First-principles data

Calculations on BaSr2Zn3O6 (C2) with r2SCAN yield a crystal density of 5.330 g cm⁻³, an average nearest-neighbor distance ⟨dNN⟩ of 2.070 Å, an a of 10.03 Å, a b lattice parameter of 5.708 Å, a cell parameter along the c axis of 6.586 Å and a β (conventional cell) of 91.11 deg.
Calculations on ZnHfS3 (R-3c) with r2SCAN yield a crystal density of 5.410 g cm⁻³, an average nearest-neighbor distance ⟨dNN⟩ of 2.320 Å, an a of 6.405 Å, a cell parameter along the c axis of 17.63 Å and a mean bond length at the S site for 4-fold coordination of 2.734 Å.
Calculations on Co8Sn (I4/mmm) with r2SCAN yield a crystal density of 9.195 g cm⁻³, an average nearest-neighbor distance ⟨dNN⟩ of 2.410 Å, an a of 7.667 Å, a cell parameter along the c axis of 3.626 Å and a mean distance d_avg of the 12 nearest atoms from the Co site of 2.550 Å.
With r2SCAN, we obtain for BaSrZn4 (Imm2) a crystal density of 5.460 g cm⁻³, an average nearest-neighbor distance ⟨dNN⟩ of 2.893 Å, an a of 4.906 Å, a b lattice parameter of 7.910 Å, a cell parameter along the c axis of 7.625 Å and a mean distance d_avg of the 4 nearest atoms from the Zn site of 2.773 Å.
With r2SCAN+D3(BJ), we obtain for V2Te (P4/nmm) a crystal density of 7.124 g cm⁻³, an average nearest-neighbor distance ⟨dNN⟩ of 2.659 Å, an a of 3.213 Å, a cell parameter along the c axis of 10.36 Å and a mean first-shell distance at the V site of 2.833 Å.
With HSE06, we obtain for Mg2CdZnTe4 (Cm) a crystal density of 4.642 g cm⁻³, an average nearest-neighbor distance ⟨dNN⟩ of 2.738 Å, an a of 16.79 Å, a b lattice parameter of 4.524 Å, a cell parameter along the c axis of 7.846 Å and a β (conventional cell) of 117.8 deg.
Calculations on C15 LaNi2 (Fd-3m) with PBEsol yield a crystal density of 8.995 g cm⁻³, an average nearest-neighbor distance ⟨dNN⟩ of 2.705 Å, an a of 7.234 Å and a mean distance d_avg of the 16 nearest atoms from the La site of 3.032 Å. In the lab, it shows a = 7.353 Å (diffraction).
With r2SCAN, we obtain for AgGeNO (Pmc2_1) a crystal density of 5.875 g cm⁻³, an average nearest-neighbor distance ⟨dNN⟩ of 1.867 Å, an a of 3.065 Å, a b lattice parameter of 7.133 Å, a cell parameter along the c axis of 5.442 Å and a mean bond length at the Ag site for 2-fold coordination of 2.129 Å.
With r2SCAN, we obtain for ordered Zn0.25Cd0.75Te (P3m1) a crystal density of 5.644 g cm⁻³, an average nearest-neighbor distance ⟨dNN⟩ of 2.768 Å, an a of 4.545 Å, a cell parameter along the c axis of 15.01 Å and a mean distance d_avg of the 4 nearest atoms from the Zn site of 2.719 Å.
Calculations on Co2AuIn (P4/mmm) with PBEsol yield a crystal density of 12.62 g cm⁻³, an average nearest-neighbor distance ⟨dNN⟩ of 2.674 Å, an a of 3.976 Å, a cell parameter along the c axis of 3.576 Å and a mean distance d_avg of the 12 nearest atoms from the Co site of 2.720 Å.
With r2SCAN, we obtain for CsCa4P2As (P4/mmm) a crystal density of 2.534 g cm⁻³, an average nearest-neighbor distance ⟨dNN⟩ of 3.028 Å, an a of 5.018 Å, a cell parameter along the c axis of 11.20 Å and a mean distance d_avg of the 4 nearest atoms from the Ca site of 2.943 Å.
With r2SCAN, we obtain for In3GaAl3P7 (R3m) a crystal density of 3.727 g cm⁻³, an average nearest-neighbor distance ⟨dNN⟩ of 2.412 Å, an a of 3.996 Å, a cell parameter along the c axis of 68.80 Å and a mean distance d_avg of the 4 nearest atoms from the P site of 2.452 Å.
With r2SCAN, we obtain for TiGe3O8 (P-4m2) a crystal density of 2.523 g cm⁻³, an average nearest-neighbor distance ⟨dNN⟩ of 1.728 Å, an a of 5.675 Å, a cell parameter along the c axis of 8.045 Å, a mean bond length at the Ti site for 4-fold coordination of 1.792 Å and a mean bond length at the Ge site for 4-fold coordination of 1.722 Å.
Calculations on KVBr4Cl2 (I-4m2) with r2SCAN yield a crystal density of 3.183 g cm⁻³, an average nearest-neighbor distance ⟨dNN⟩ of 2.497 Å, an a of 7.880 Å, a cell parameter along the c axis of 8.076 Å, an avg. NN distance (Cl) of 2.223 Å and an avg. NN distance (Br) of 2.463 Å.
With r2SCAN, we obtain for AgSbF4 (P4/mmm) a crystal density of 5.787 g cm⁻³, an average nearest-neighbor distance ⟨dNN⟩ of 2.362 Å, an a of 3.875 Å, a cell parameter along the c axis of 5.839 Å and a mean distance d_avg of the 8 nearest atoms from the Sb site of 2.329 Å.
With r2SCAN, we obtain for Mg2GeO4 (Fd-3m) a crystal density of 4.395 g cm⁻³, an average nearest-neighbor distance ⟨dNN⟩ of 1.864 Å, an a of 8.242 Å and a mean bond length at the Ge site for 4-fold coordination of 1.786 Å. In the lab, it shows a density of 4.389 g/cm³ (spinel, single crystal, 298 K) and a = 8.255 Å (spinel).
With r2SCAN, we obtain for PbHgSe2 (P3m1) a crystal density of 6.902 g cm⁻³, an average nearest-neighbor distance ⟨dNN⟩ of 2.761 Å, an a of 4.386 Å, a cell parameter along the c axis of 16.34 Å and a mean distance d_avg of the 4 nearest atoms from the Pb site of 2.969 Å.
Calculations on Hf2GaC (P6_3/mmc) with r2SCAN yield a crystal density of 11.24 g cm⁻³, an average nearest-neighbor distance ⟨dNN⟩ of 2.432 Å, an a of 3.279 Å, a cell parameter along the c axis of 13.92 Å and a mean distance d_avg of the 6 nearest atoms from the C site of 2.266 Å.
Calculations on MgGeSnS3 (P3m1) with r2SCAN yield a crystal density of 4.158 g cm⁻³, an average nearest-neighbor distance ⟨dNN⟩ of 2.703 Å, an a of 3.871 Å, a cell parameter along the c axis of 9.595 Å and a mean distance d_avg of the 6 nearest atoms from the Ge site of 2.724 Å.
With HSE06, we obtain for CsAuZnTe2 (Cmme) a crystal density of 6.008 g cm⁻³, an average nearest-neighbor distance ⟨dNN⟩ of 2.903 Å, an a of 6.786 Å, a b lattice parameter of 14.71 Å, a cell parameter along the c axis of 7.201 Å and a mean bond length at the Te site for 3-fold coordination of 2.665 Å.
With HSE06, we obtain for Mg2Hg4Se5S (Cm) a crystal density of 6.375 g cm⁻³, an average nearest-neighbor distance ⟨dNN⟩ of 2.564 Å, an a of 7.404 Å, a b lattice parameter of 12.84 Å, a cell parameter along the c axis of 7.004 Å and a β (conventional cell) of 90.02 deg.
Calculations on cubic BN ((110) biaxial strain, ε = +2.4%) with r2SCAN yield a crystal density of 3.348 g cm⁻³, an average nearest-neighbor distance ⟨dNN⟩ of 1.571 Å, a minimum distance from B to its nearest neighbors of 1.571 Å, a longest B bond length in the first coordination shell of 1.603 Å and a strain along the (110) plane normal of -0.471 %. In experiments on unstrained BN (cubic (cBN), F-43m), the density is 3.43 g/cm³ (293 K).
With PBEsol, we obtain for Mn2CdSi (P4/mmm) a crystal density of 7.801 g cm⁻³, an average nearest-neighbor distance ⟨dNN⟩ of 2.510 Å, an a of 2.724 Å, a cell parameter along the c axis of 7.181 Å and a mean distance d_avg of the 14 nearest atoms from the Cd site of 2.918 Å.
Calculations on BaMo2O4 (Cmcm) with r2SCAN yield a crystal density of 7.468 g cm⁻³, an average nearest-neighbor distance ⟨dNN⟩ of 2.145 Å, an a of 3.434 Å, a b lattice parameter of 9.829 Å, a cell parameter along the c axis of 10.36 Å and a mean bond length at the Ba site for 6-fold coordination of 2.676 Å.
With r2SCAN, we obtain for TiRh2Li (P4/mmm) a crystal density of 8.093 g cm⁻³, an average nearest-neighbor distance ⟨dNN⟩ of 2.584 Å, an a of 3.029 Å, a cell parameter along the c axis of 5.828 Å and a mean distance d_avg of the 14 nearest atoms from the Li site of 2.755 Å.
Calculations on Sr2HgMoO6 (I4/m) with HSE06 yield a crystal density of 6.772 g cm⁻³, an average nearest-neighbor distance ⟨dNN⟩ of 2.070 Å, an a of 5.776 Å, a cell parameter along the c axis of 8.347 Å and a mean distance d_avg of the 6 nearest atoms from the Hg site of 2.320 Å.
Calculations on SbRh3 (Pm-3m) ((001) biaxial strain, ε = +2.4%) with r2SCAN yield a crystal density of 11.53 g cm⁻³, an average nearest-neighbor distance ⟨dNN⟩ of 2.779 Å, a minimum distance from Sb to its nearest neighbors of 2.779 Å, a longest Sb bond length in the first coordination shell of 2.843 Å and a strain along the (001) plane normal of -2.246 %.
Calculations on Ba2Al2Se5 (P-3m1) with HSE06+D3 yield a crystal density of 4.436 g cm⁻³, an average nearest-neighbor distance ⟨dNN⟩ of 2.646 Å, an a of 4.587 Å, a cell parameter along the c axis of 14.86 Å and a mean distance d_avg of the 6 nearest atoms from the Ba site of 3.238 Å.
With HSE06, we obtain for Ca2AuAs (Fm-3m) a crystal density of 6.113 g cm⁻³, an average nearest-neighbor distance ⟨dNN⟩ of 3.143 Å, an a of 7.259 Å and a mean distance d_avg of the 8 nearest atoms from the Ca site of 3.143 Å.
With PBEsol, we obtain for CuAg2Ni3O6 (C2/m) a crystal density of 7.561 g cm⁻³, an average nearest-neighbor distance ⟨dNN⟩ of 2.006 Å, an a of 5.041 Å, a b lattice parameter of 8.560 Å, a cell parameter along the c axis of 5.923 Å and a β (conventional cell) of 108.7 deg.
With HSE06, we obtain for MgSe (I-4m2) a crystal density of 3.251 g cm⁻³, an average nearest-neighbor distance ⟨dNN⟩ of 2.578 Å and a mean bond length at the Mg site for 4-fold coordination of 2.578 Å. Experiment gives MgSe (rock salt, Fm-3m) a density of 4.21 g/cm³.
With r2SCAN, we obtain for BaSr2Cu (P4mm) a crystal density of 3.725 g cm⁻³, an average nearest-neighbor distance ⟨dNN⟩ of 3.498 Å, an a of 3.977 Å, a cell parameter along the c axis of 10.60 Å and a mean distance d_avg of the 8 nearest atoms from the Cu site of 3.357 Å.